CdV2O(PO4)2 (Pnma): theory against experiment

Volume: calculated: r²SCAN+U 11.77 Å³/atom | lab: 11.70 Å³/atom (diffraction)